Calculated properties

At the PET-OMat-S (machine-learned potential) level, the strontium tin niobium oxide Sr2SnNbO6 [P4/mmm] (external pressure of 9 GPa) shows a cell volume per atom of 13.2 Å³/atom.

According to r²SCAN, the titanium molybdenum silicide TiMoSi2 [Pmm2] has a cell volume per atom of 14.5 Å³/atom.

At the PET-MAD-S 1.6+D3(BJ) (machine-learned potential) level, Bi4SSe3I4 [Pm] shows a cell volume per atom of 32.6 Å³/atom.

At the GGA-PBE level, HfZrN2 [P-6m2] shows a cell volume per atom of 11.9 Å³/atom.

According to PET-OMat-S (machine-learned potential), cubic ZrO2 [Fm-3m] has a cell volume per atom of 11.2 Å³/atom. In the lab, it shows a volume of 10.99 Å³/atom (diffraction).

At the GGA-PBEsol level, ordered W0.5Mo0.5 [Imma] (uniaxial strain ε = +2.4% along [010]) shows a cell volume per atom of 15.7 Å³/atom.

According to SevenNet-0 (machine-learned potential), InHF2 [P4/mmm] has a cell volume per atom of 17.5 Å³/atom.

At the GGA-PBE level, the barium iron tantalum oxide Ba2FeTaO6 [P4/mmm] (remark: not the ground state) shows a cell volume per atom of 13.8 Å³/atom.